{"formula": "BaSiN2", "sg": "Cmce", "xc": "DFT-PBE", "theoretical energy gap [eV]": 2.97, "measured": "optical gap = 4.1 eV (roughly, at an unstated temperature)"}